DFT results

* Mo4S3Se3Te2 (No. 156): DFT-PBE (remark: doubtful: the gap is so narrow that the bands may be inverted) electron effective mass 0.78 electron masses
* NiCo2Ru (No. 123): MACE-MPA-0 (machine-learned potential) bulk modulus 224 GPa
* AuTe2Cl (No. 63), at a pressure of 1 GPa: DFT-PBE computed band gap 0.00 eV
* W3TaS7Se (No. 156): DFT (LDA) density of states within about 0.4 eV of the Fermi level 0.176 states/eV per atom
* AlB3N4 (No. 187), at a pressure of 6 GPa: r2SCAN+D3(BJ) hole mass (harmonic mean over directions) 1.272 m_e
* MnRhNiSi (F-43m): RPBE volume 13.0 Å³ per atom
* Ge3Si (P3m1): MACE-MPA-0 (machine-learned potential) formation energy 0.01 eV per atom
* orthorhombic NaTaO3 (Pnma), -2% uniaxial strain along [001]: PET-OMat-S (machine-learned potential) volume 12.0 Å³ per atom; vs experimental value: unstrained NaTaO3 (Pnma): volume = 11.74 Å³/atom (diffraction)
* TiSi2 (No. 225): DFT-PBEsol formation energy 0.09 eV per atom; vs experimental value: TiSi2 (orthorhombic, Fddd): formation enthalpy = -42.9 kcal/mol
* WS2, two-dimensional structure, ε_biax = +1% in plane: PET-MAD-S 1.6 (machine-learned potential) (remark: without LO-TO splitting) highest zone-center phonon 411 cm⁻¹
* CoGa2O4 (Fd-3m), +2% uniaxial strain along [110]: DFT-PBE largest spin moment on one atom 2.541 μB, energy relative to the unstrained cell 2.508 meV/atom, uniaxial stress, positive in tension 3.860 GPa
* Ag2ClBr (R-3m), +3% biaxial strain in the (0001) plane, other dimensions held: DFT-PBE lowest optical phonon at the zone centre (negative if imaginary) -44.48 cm⁻¹
* AuNiSe2 (Amm2): SevenNet-0 (machine-learned potential) volume 22.1 Å³ per atom
* TiSiO4 (Cmmm), +3% biaxial strain in the (001) plane: DFT (LDA) energy relative to the unstrained cell 21.76 meV/atom, mean in-plane stress, positive in tension 12.63 GPa
* HfZrTi2O8 (Pmm2), +2.4% uniaxial strain along [001]: MACE-MPA-0+D3(BJ) (machine-learned potential) volume 13.1 Å³ per atom
* Al2TaNbO8 (Cm), -2% biaxial strain in the (001) plane: DFT-PBE lattice constant a 15.86 Å, lattice constant b 3.541 Å, lattice constant c 5.170 Å, density 5.215 g/cm³, mean distance to the nearest neighbour 1.837 Å, shortest distance from Al to its first shell of neighbours 1.791 Å